HSE gives In2Lu2La2O [I4/mmm, No. 139] a bulk modulus B0 of 63 GPa.
GW (G0W0@PBEsol) gives full-Heusler Pd2YSb a calculated Eg of 0.0 eV.
BEEF-vdW predicts that ZrHf3C3N [Amm2, No. 38] has a mean atomic volume of 12 Å3/atom.
MACE-MPA-0 (machine-learned potential) gives Ni3Sn [Fm-3m] a mean atomic volume of 13 Å3/atom. As measured, Ni3Sn (Fm-3m) has a volume of 13.37 Å³/atom (diffraction).
GGA-PBEsol gives ZrSi2 [Cmcm] (+0.75% uniaxial strain along [100]) a spectral reflectance at 589 nm of 53.88 %, a RI at 589 nm of 4.446, a k (589 nm) of 2.983, a RI at 193 nm of 1.524 and a k (193 nm) of 3.038. As measured, unstrained ZrSi2 (Cmcm) has a refractive index of 3.544.
GGA-PBEsol predicts that BaSbO3 [C2/m] (+0.75% uniaxial strain along [001]) (remark: doubtful) has a direction-averaged hole mass mh (harmonic mean) of 0.627 m0.
PBEsol+SOC gives chromium monosulfide [P6_3/mmc, No. 194] a density of electronic states g(E) within roughly 0.2 eV on either side of the Fermi level of 0.709 states/eV per atom, a largest local spin magnetic moment μ_spin of 2.325 μ_B and a largest single-atom μ_orb (magnitude) of 0.018 μ_B. Measurements on CrS (monoclinic, C2/c) find an ordered moment of 3.4 μB (for Cr, neutron diffraction).
DFT-LDA gives CSe2 [P42/mnm] (remark: doubtful) a direction-averaged hole mass mh (harmonic mean) of 0.934 m0.
GW (G0W0@r²SCAN) gives Al2In4P3Sb2As [R3, No. 146] (-1.5% (10-10) biaxial strain) a calculated Eg of 0.5 eV.
TM predicts that Pt2NiCo [P-6m2, No. 187] (remark: doubtful: it includes the strain energy of another functional's geometry) has an E_form of 0.0 eV atom⁻¹.
PET-OMat-S (machine-learned potential) predicts that SbCuTe2 [P2_1/m, No. 11] has a bulk modulus B0 of 25 GPa.
r²SCAN+rVV10 gives ordered Sn0.5Ge1.5O3 [R3, No. 146] a lattice constant a of 5.042 Å, a lattice parameter c of 19.30 Å, a density of 5.070 g cm⁻³ and a mean NN distance of 1.936 Å.
r²SCAN+D3(BJ) predicts that C4H6I2N2Zn [Cmcm] has a lattice constant a of 8.643 Å, a cell parameter along the b axis of 11.04 Å, a lattice parameter c of 10.61 Å, a density of 2.633 g cm⁻³, a mean NN distance of 1.360 Å and a distance from iodine to the closest atom in its first coordination shell of 2.542 Å. As measured, it has a = 8.705, b = 11.391, c = 10.512 Å (220 K, diffraction, on the paper's own axes).
MACE-MPA-0 (machine-learned potential) gives BiCeO2Te [P2_1/m, No. 11] (remark: without LO-TO splitting) a highest-frequency Γ mode without LO–TO splitting of 426 cm-1.
DFT-LDA gives SiAs [R3m] (on the lattice of SiP) a bulk modulus B0 of 66 GPa.
AM05 predicts that TaTiO4 [P2/c, No. 13] has a net spin moment of 0.2 μB/atom.
r²SCAN gives Zn2Hg2CdSe5 [R3m, No. 160] (R3m site ordering, fraction of unlike pairs = 25%) a mean atomic volume of 27 Å3/atom.
DFT-LDA gives NiIrFeTa [Pmmm, No. 47] an E_form of -0.4 eV atom⁻¹.
r²SCAN gives NbTaCuSb3 [I2_12_12_1, No. 24] a lattice constant a of 5.322 Å, a cell parameter along the b axis of 5.322 Å, a lattice parameter c of 16.76 Å, a density of 9.835 g cm⁻³ and a mean NN distance of 2.791 Å.
HSE predicts that C4H12Cl2CoN20 [P4nc] (at 4 GPa) has a calculated Eg of 4.2 eV.
SCAN predicts that IrNiBaSi2 [I-4m2, No. 119] (remark: doubtful: it includes the strain energy of another functional's geometry) has an E_form of -0.7 eV atom⁻¹.
MACE-MPA-0 (machine-learned potential) gives MoBaSe3 [P6_3/mmc, No. 194] a mean atomic volume of 25 Å3/atom.
r²SCAN gives Bi2Ti3ScP2 [P-6m2, No. 187] (P3m1 site ordering, fraction of unlike pairs = 28%) (remark: doubtful: a label or description may not fit the structure that was computed) a lattice constant a of 3.707 Å and a lattice parameter c of 26.42 Å.
rev-vdW-DF2 gives CuSnZn2O4 [Imm2] a mean atomic volume of 16 Å3/atom.